Computed values

We ran MACE-MPA-0 (machine-learned potential) on Y3Sc4InN8 [Pm] (under 6 GPa pressure) and found that its volume is 12.5 Å³/atom.
As measured, BaGaBO3F2 (P63/m) has a volume of 12.54 Å³/atom (diffraction). We ran DFT (r2SCAN) on BaGaBO3F2 [P-62c] and found that its volume is 12.4 Å³/atom.
When Pt3PdSi4 [Pm] is calculated with MACE-MPA-0 (machine-learned potential), the volume is 15.1 Å³/atom.
We ran DFT (PBE) on PbZnSSe [P4/mmm] (under 4 GPa pressure) and found that its volume is 22.2 Å³/atom.
We ran r2SCAN+D3(BJ) on ordered Hf0.25Zr0.25Ti0.5Te2 [P2/m] and found that its volume is 28.7 Å³/atom.
When ordered Nb0.5Ta0.5VSi2 [Pmmm] (under 4 GPa pressure) is calculated with DFT (PBEsol), the volume is 13.8 Å³/atom.
When Ti2Ta2NbCo5 [P4/mmm] (-3% biaxial strain in the (110) plane) is calculated with DFT (PBE), the volume is 13.5 Å³/atom.
We ran SevenNet-0 (machine-learned potential) on Ta2TiC3 [Immm] and found that its volume is 10.9 Å³/atom.
When Heusler MgNi2In [Fm-3m] (under biaxial strain of +0.75% in the (001) plane) is calculated with optB88-vdW, the volume is 14.7 Å³/atom.
When LiFeF4 [I4_1/amd] is calculated with MACE-MPA-0 (machine-learned potential) (remark: not the ground state), the volume is 11.6 Å³/atom.
When Cu3Pb [P-6m2] is calculated with DFT (PBEsol), the volume is 17.1 Å³/atom.
Measurements on InN (P63mc) find a volume of 15.39 Å³/atom (diffraction). We ran AM05 on wurtzite InN [P63mc] and found that its volume is 15.5 Å³/atom.
We ran SevenNet-0 (machine-learned potential) on GeSi5 [I-4m2] (under biaxial strain of -1.5% in the (001) plane) and found that its volume is 20.6 Å³/atom.
We ran DFT (PBEsol) on MgZn2O3 [R3] (under biaxial strain of +2.4% in the (0001) plane) and found that its volume is 12.1 Å³/atom.
When Cs3Mn2NiF9 [R-3m] is calculated with PBE+U, the volume is 18.3 Å³/atom.
We ran PBE+D3(BJ) on InAlSe3 [Cm] and found that its volume is 23.9 Å³/atom.